Calculated properties

crystal, space group, system, experiment, method, remark, result
Sc3In2N5, C2/m, "(100) surface, 18.7 Å film", -, PBE, -, work function 5.05 eV
(010)-oriented TaWGe2Si2 surface, Amm2, film 9.3 angstroms in thickness, -, PBEsol, -, average nearest-neighbour interatomic distance 2.590 angstrom; slab thickness d between the centres of the outermost atoms 7.484 angstrom; minimum interatomic distance 2.518 angstrom
WTi3Se5Te3, P3m1, -, -, rVV10, -, average volume per atom 24.3 Å^3/atom
(0001)-oriented Mn3Sn surface, P63/mmc, film 4.2 angstroms in thickness, -, LDA, -, "near-Fermi-level density of states (DOS, window half-width ≈ 0.2 eV) 1.222 states/eV per atom; degree of spin polarisation around E_F -33.52 %; maximum site-projected spin moment 3.383 Bohr magnetons"
(001)-oriented ordered Hf0.5Ti0.5O2 surface, P2/c, film 5.1 angstroms in thickness, -, WC, -, EA 3.02 eV
Sc2AlN3, P21/m, "Zn substituting for Al, 1 in 4", -, PBEsol, doubtful, total spin magnetic moment of the cell 0.140 Bohr magnetons; maximum site-projected spin moment 0.012 Bohr magnetons
Mn2Au5, C2/m, -, volume = 16.67 Å³/atom (diffraction), PBEsol, -, average volume per atom 16.4 Å^3/atom
In4GaP2As3, Cm, "neutral H interstitial (H_{i}), 30-site supercell, all Δμ = 0 relative to the elemental phases", -, PBE, doubtful, E_form 1.15 eV
(0001)-oriented α-Ga2O3 surface, -, film 9.0 angstroms in thickness, -, PBE+D3, -, ionisation energy 7.00 eV
CoMnCTe, Pmn21, "(100) surface, 8.8 Å film", -, r2SCAN, doubtful, work function 4.73 eV
(110)-oriented CoAgCu surface, I4mm, film 7.4 angstroms in thickness, -, LDA, -, magnetic moment per atom 0.53 μB per atom
C4Si, R-3m, "neutral C-on-Si antisite, 70-atom cell", -, PBEsol, -, computed largest energy gap near the Fermi level 0.891 eV; computed E_gap (HOMO-LUMO) 0.891 eV
Ta3CN2, Amm2, -, -, PBEsol, -, E_form -1.02 eV atom⁻¹
HfZr4Nb2N7, C2/m, -, -, PET-MAD-S 1.6 (machine-learned potential), -, G_Hill 104.0 GPa; isotropic Young's modulus in the Voigt–Reuss–Hill (VRH) scheme 270.0 GPa
PdSeO3, P21/m, "nanosheet, number of layers: 2", -, rev-vdW-DF2, -, EA 4.34 eV
(100)-oriented ferroelectric orthorhombic HfO2 surface, -, film 10.5 angstroms in thickness, HfO2 (phase not stated): electron affinity = 2.5 eV, PBEsol, -, EA 2.96 eV
FeCoO4, P2/m, "sheet, 2 layers", -, PBE+D3(BJ), -, work function 7.51 eV
AlGa3N2P2, Pm, -, -, PBEsol, -, E_form -0.45 eV atom⁻¹
(100)-oriented BaFeCoAs2 surface, I-4m2, film 3.9 angstroms in thickness, -, PBE, doubtful, E_surf 1.07 J/m²
PdPtTe4O10, P-1, "nanosheet, number of layers: 2", -, LDA, -, EA 4.24 eV
ordered W0.5Mo0.5N, P-6m2, -, -, PBE, -, "near-Fermi-level density of states (DOS, window half-width ≈ 0.2 eV) 0.518 states/eV per atom; mean Fermi velocity ⟨v_F⟩ 6.343 10⁵ m/s"
Cu2NiO4, Imma, -, -, r2SCAN, -, "near-Fermi-level density of states (DOS, window half-width ≈ 0.4 eV) 0.596 states/eV per atom"
MgZnSiO4, I212121, "neutral Zn-site vacancy (V_{Zn}), 28-atom supercell", -, LDA, -, total spin magnetic moment of the cell 2 Bohr magnetons; maximum site-projected spin moment 0.171 Bohr magnetons
Bi2SeS2, Pnma, -, -, HSE06, -, computed E_gap 1.55 eV